{"formula": "gallium(II) sulfide", "sg": "No. 38", "xc": "r2SCAN+D3(BJ)", "cell volume per atom [Å3/atom]": 21.4, "expt.": "GaS (P63/mmc): volume = 21.57 Å³/atom (diffraction)"}
{"formula": "MgAc2O4", "sg": "I4/mmm", "xc": "MACE-MPA-0 (machine-learned potential)", "cell volume per atom [Å3/atom]": 14.9}
{"formula": "Ag2InS4Tl", "sg": "No. 82", "xc": "LDA", "cell volume per atom [Å3/atom]": 23.5}
{"formula": "HfHgLi4", "sg": "No. 12", "xc": "HSE06", "cell volume per atom [Å3/atom]": 18.7}
{"formula": "ordered MoS1.5Te0.5", "sg": "No. 12", "xc": "SevenNet-l3i5+D3(BJ) (machine-learned potential)", "cell volume per atom [Å3/atom]": 19.1}
{"formula": "MnSiSr", "sg": "No. 129", "xc": "N12", "cell volume per atom [Å3/atom]": 22.7}
{"formula": "niobium tetratelluride", "sg": "No. 124", "xc": "AM05", "cell volume per atom [Å3/atom]": 29.7, "expt.": "volume = 27.67 Å³/atom (diffraction)"}
{"formula": "C2V3", "sg": "No. 63", "xc": "PBEsol", "cell volume per atom [Å3/atom]": 9.6}
{"formula": "Ag3Cu", "sg": "No. 166", "xc": "PBEsol", "cell volume per atom [Å3/atom]": 15.4}
{"formula": "CoCuNi3Pt3", "sg": "No. 5", "xc": "MACE-MPA-0 (machine-learned potential)", "cell volume per atom [Å3/atom]": 13.0}
{"formula": "AuInSSe", "sg": "Cm", "xc": "GAM", "remark": "doubtful: this method may have relaxed the cell to another structure than the given one", "cell volume per atom [Å3/atom]": 29.9}
{"formula": "MgSe2Zr", "sg": "No. 194", "xc": "r2SCAN", "cell volume per atom [Å3/atom]": 20.3}